Calculated properties

At the BLYP level, a 2D slab of WAsBr (+2% in-plane biaxial strain) (remark: without LO-TO splitting) shows a highest-frequency Γ mode without LO–TO splitting of 236 cm-1.
According to PBEsol, tetragonal RuWO$_{5}$ [I4mm] has a magnetic moment per atom of 0.13 μ_B/atom.
At the PBE level, trigonal vanadium(IV) oxide (VO$_{2}$) [P3$_{1}$21] shows an electronic DOS g(E$_{F}$) of 0.359 states/eV per atom and a spin polarization near E$_{F}$ of 96.86 %.
At the SevenNet-l3i5 (machine-learned potential) level, Ta2Nb2As4SbP3 [Cm] shows an atomic volume of 18.0 Å3/atom.
According to PBEsol, orthorhombic SnWO$_{5}$ [Pmc2$_{1}$] (under uniaxial strain of +2% in the [001] direction) has an atomic volume of 16.3 Å3/atom.
At the PBEsol level, monoclinic In$_{2}$AlN$_{3}$ [C2/c] shows a mass per unit volume of 7.342 g/cm³, an average distance from each atom to its closest neighbor of 2.140 Å, a unit cell dimension a of 5.497 Å, a lattice parameter b of 9.560 Å, a c of 5.438 Å and an angle between the a and c axes of the conventional cell of 109.0 deg.
At the SevenNet-0 (machine-learned potential) level, 2H-silver cobaltite shows an atomic volume of 11.5 Å3/atom.
According to PBE+D3(BJ), orthorhombic Al$_{5}$P$_{4}$As [Imm2] (under uniaxial strain of -1% in the [100] direction) (remark: doubtful) has a m$_{e}$* of 0.33 m0.
According to PET-OMat-S (machine-learned potential), HfZr3O8 [P-4m2] (+1% biaxial strain in the (001) plane) has an E(ε) − E(0) of 3.813 meV per atom and an average in-plane stress (σ$_{xx}$ + σ$_{yy}$)/2 (tensile > 0) of 5.231 GPa.
According to PET-OMat-S (machine-learned potential), monoclinic Ga$_{2}$AlAs$_{2}$Sb [Cm] has an atomic volume of 25.7 Å3/atom.
According to PBEsol, orthorhombic TaV$_{3}$C$_{4}$ [Cmmm] has an electronic density of states near the Fermi level (within about 0.2 eV) of 0.495 states/eV per atom.
At the PBEsol level, monoclinic In$_{2}$Al$_{4}$PAs$_{5}$ [Cm] shows a hole effective mass (harmonic mean over directions) of 0.220 m0.
At the vdW-DF-cx level, tetragonal CsRbSn$_{2}$Br$_{6}$ [P4/mmm] shows a m$_{e}$* of 0.14 m0.
When unstrained AgCuS (Cmcm) is measured, the volume is 18.00 Å³/atom (diffraction). At the PBE level, orthorhombic copper silver sulfide (AgCuS) [Cmcm] ((001) in-plane biaxial strain of -1.5%) shows an atomic volume of 18.8 Å3/atom.
At the SCAN level, tetragonal Pb$_{2}$HfTiO$_{6}$ [P4mm] (remark: doubtful) shows a m$_{e}$* of 0.49 m0.
According to PBE, monoclinic Ta$_{3}$W$_{4}$Ag [Pm] (at 10 GPa) has a calculated band gap of 0.00 eV.